Calculated properties

According to r2SCAN meta-GGA, CdSiBi2 (space group I-42d) has a volume of 33.6 Å³ per atom.
At the rVV10 level, Al2S2ClBr (space group Cm) shows a volume of 25.0 Å³ per atom.
According to HSE06+D3(BJ), BiSb3SeTe5 (space group Pm) has a volume of 30.0 Å³ per atom.
According to optPBE-vdW, HgB2Si8N8 (space group P-3m1) has a volume of 20.0 Å³ per atom.
At the r2SCAN meta-GGA level, LuMo2Si2 (space group I4/mmm) shows a volume of 17.1 Å³ per atom.
According to MS1, Cs4AgAuPAs (space group Cm) has a volume of 37.1 Å³ per atom.
At the AM05 level, Mg4SSe2Te (space group R3m) shows a volume of 27.1 Å³ per atom.
At the DFT (PBEsol) level, NaAlSe2 (space group C2) (-2.4% strain applied along the [010] axis) shows a volume of 36.1 Å³ per atom. Experimentally, unstrained NaAlSe2 (C2/c) has a volume of 24.88 Å³/atom (diffraction).
According to r²SCAN+D3(BJ), SrH2S2 (space group P-3m1) has a volume of 21.6 Å³ per atom.
According to BEEF-vdW, Hf2Nb5 (space group R-3m) has a volume of 19.3 Å³ per atom.
According to r2SCAN meta-GGA, In3Ga4PAs6 (space group Cm) has a volume of 24.7 Å³ per atom.
According to PET-OMat-S+D3(BJ) (machine-learned potential), AsOF (space group Pna2_1) (remark: doubtful: it relaxed to a cell whose proportions differ from the given one's by over 8%) has a volume of 17.1 Å³ per atom.